Simulation summary

Mg3As2O8 (P21/c, No. 14) (temperature: 300, mass of: Mg, mass: 51.7) was studied in Boltzmann equation in PET-MAD, on a structure that the potential relaxed and DFT didn't, with Mg's mass set to 51.7, where its relative coherence contribution to the lattice thermal conductivity at room temperature (BTE, machine-learned potential, mass of one element modified) equals 6.57 %, its MLP-BTE ratio of four-phonon to total scattering for heat-conducting modes at room temperature, with the mass of one atomic species altered equals 4.7 %, its Λ50 at room temperature (phonon BTE, MLIP, mass of one element changed) equals 26.2 nm, its phonon BTE thermal conductivity in the a direction at room temperature from an ML potential with a modified mass for one atomic species equals 6.47 W/mK, its BTE-calculated LTC along the b axis at room temperature using a machine-learned force field with one element assigned a different mass equals 4.35 W/mK and its c-axis κL at room temperature (MLIP, phonon BTE, one element's mass modified) equals 5.12 W/mK. When MgF2 (P42/mnm) is measured, the formation enthalpy is -1124 kJ/mol (quoted CODATA key value). Within DFT (r2SCAN), MgF2 (Pbcn) is found to have a ΔHf of -3.83 eV per atom. the SnFeLaSrO6 (0 1 0) surface (Pc, No. 7) was studied in r2SCAN+U, where its ionization energy equals 5.82 eV. In the lab, CaTiO3 (Pnma) shows a thermal conductivity of 4.7 W/(m K) (298 K) and a thermal conductivity of 4.06 W/(m K) (polycrystal, 95.2% dense, 320 K, less the electrons' part, laser flash). Within hybrid DFT (HSE06), orthorhombic calcium titanate (Pnma, No. 62) is found to have an aa component of the lattice thermal conductivity tensor at room temperature (phonon Boltzmann equation, DFT-HSE06) of 3.20 W/mK, a lattice thermal conductivity κb at room temperature from HSE06 BTE calculations of 2.89 W/mK, a lattice thermal cond. κ_latt ∥ c (T = 300 K, HSE06, Boltzmann eq.) of 2.95 W/mK, a phonon MFP at 50% of cumulative κL at room temperature from the HSE06 Boltzmann transport equation of 1.2 nm, an isotropic average of κl at room temperature in the absence of isotopic disorder (HSE06 Boltzmann transport calculation) of 3.03 W/mK and a relative contribution of four-phonon processes to the scattering of heat-carrying modes at room temperature, from the Boltzmann transport equation with HSE06 of 21.0 %. Experimentally, Fe3Si (D0_3, Fm-3m) has a saturation moment per atom of 1.27 μB (6.5 K, bulk, prepared at 800 C). Within DFT (r2SCAN), Fe3Si (Pm-3n) is found to have a net spin moment of 1.90 μ_B/atom. ZrSi2O6 (C2/c, No. 15) (temperature: 300) was studied in Boltzmann equation in the hybrid HSE06, where its average lattice thermal conductivity at room temperature from the Boltzmann transport equation (HSE06) equals 10.01 W/mK, its smallest principal value of the HSE06 BTE lattice thermal conductivity tensor at room temperature equals 8.15 W/mK, its ratio of maximum to minimum directional lattice thermal conductivity at room temperature from the Boltzmann transport equation with HSE06 equals 1.59, its mean ratio of phonon linewidth to phonon frequency at room temperature from the Boltzmann equation with HSE06 force constants equals 1.15 % and its off-diagonal share of the lattice thermal conductivity at room temperature in an HSE06 BTE calculation equals 3.36 %. Within r2SCAN+rVV10, the (110) surface of MgZnSn2As4 (I-4) is found to have a surface energy of 0.78 J m-2. Within r2SCAN+rVV10, ScBiTeO6 (P-31c, No. 163) is found to have a mean atomic volume of 13.4 Å³/atom. Within hybrid DFT (HSE06), BiAc3O7 (Cmcm, No. 63) (temperature: 300) is found to have a lattice thermal cond. κ_latt ∥ c (T = 300 K, HSE06, Boltzmann eq.) of 3.00 W/mK. Experiment gives La2Sn2O7 (cubic, Fd-3m) an optical gap of 3.93 eV (hydrothermal powder, 13 nm crystallites, from absorption edge, UV-vis diffuse reflectance). Within hybrid DFT (HSE06), La2Sn2O7 (P-1) is found to have a computed bandgap energy of 3.81 eV. In3AgP2Te2 (P-4m2, No. 115) was studied in r2SCAN+rVV10, where its bulk modulus B0 equals 56 GPa. Sc4Sr3O9 (R3, No. 146) was studied in G0W0 from r2SCAN (with r2SCAN's spin-orbit coupling added), where its computed Eg^dir (G0W0+SOC) equals 5.65 eV and its computed minimum direct gap minus fundamental gap from G0W0 with spin-orbit coupling equals 0.03 eV.